Calculated properties

Compound, Space group, System, Functional, Remark, Result, experiment
nitratine (sodium nitrate), R-3c, "(0001) biaxial strain, ε∥ = -3%, ε⊥ = 0", PBE+D3, without LO-TO splitting, highest Γ-point phonon frequency 1365 cm-1, "NaNO3 (R-3c): highest zone-centre phonon 1384 cm⁻¹ (powder, film, micro-Raman)"
Ni₂CoSi₆, P-3m1, -, AM05, -, theoretical VBM–CBM gap 0.00 eV, -